Computed values

When Au4C2Ge (R3m, rhombohedral) (pressurized to 3 GPa) is calculated with LDA (remark: doubtful), the density of states at the Fermi level is 0.404 states/eV per atom. We ran LDA on Li2InCl5 (I4/m) and found that its E_form is -1.56 eV per atom. We ran GW (G0W0 from PBE) on wurtzite GaN (P63mc) and found that its theoretical bandgap energy is 2.83 eV. In experiments on GaN (P63mc), the band gap is 3.5 eV (wurtzite). When Rb (Fm-3m) is calculated with PET-OMat-S (machine-learned potential), the K0 is 3 GPa. When Rb (Im-3m) is measured, the bulk modulus is 2.66 GPa (298 K). We ran EAM (force field) on CoNiCu2 (P4mm) and found that its mean atomic volume is 11.4 Å³ per atom. When Pb6SeTe5 (P-3m1, trigonal) is calculated with r2SCAN (remark: doubtful), the CBM effective mass is 0.18 m0. We ran r2SCAN on La2RuGaO6 (I4/m, tetragonal) and found that its electronic density of states near the Fermi level (within about 0.2 eV) is 0.368 states/eV per atom, its spin polarization near EF is -99.99 % and its maximum atom-resolved spin moment is 0.776 μ_B. When Ba2TiSnO6 (Pmm2, orthorhombic) (+0.5% isotropic strain within the (010) plane) is calculated with PBE (remark: doubtful), the harmonic average of the effective mass of holes over crystal directions is 1.138 m0.